Calculated properties

Task: estimate the r²SCAN+D3(BJ) result for the (10-10) facet of trigonal In5GaN6 in P31m (slab thickness = 10.4 Å) (remark: doubtful: it includes the strain energy of another functional's geometry).
Answer: surface energy per unit area 1.7 J m⁻²

Task: estimate the DFT (PBEsol) result for the (001) surface of MnP-type WP in Pnma (6.3 Å film).
Answer: calculated energy band gap 0.0 eV
When bulk WP (Pnma) is measured, the band gap is 0 eV (a metal, no gap).

Q: What does DFT (PBEsol) give for a (100) film of SrAl4 (about 11 Å thick, with Ga for the outermost Al)?
A: The workfunction is 3.7 eV.

Q: What does SevenNet-l3i5 (machine-learned potential) give for triclinic ordered Si0.75Ge2.25N4 in P1?
A: The ΔE_f is -0.3 eV atom⁻¹.

Task: estimate the MACE-MPA-0 (machine-learned potential) result for orthorhombic PtPd3Ni2Si3 in Amm2.
Answer: incompressibility 178 GPa

Task: estimate the DFT (PBE) result for the (1 0 0) facet of monoclinic gallium sesquioxide (slab thickness = 17.9 Å).
Answer: VBM depth below vacuum 7.0 eV

Q: What does GW (G0W0@PBE) give for trigonal Pb3Si2GeC6 in P31m?
A: The calculated energy band gap is 1.0 eV.

Task: estimate the HSE06@PBE result for monoclinic Na4TlF4Br in C2/m.
Answer: calculated energy band gap 1.6 eV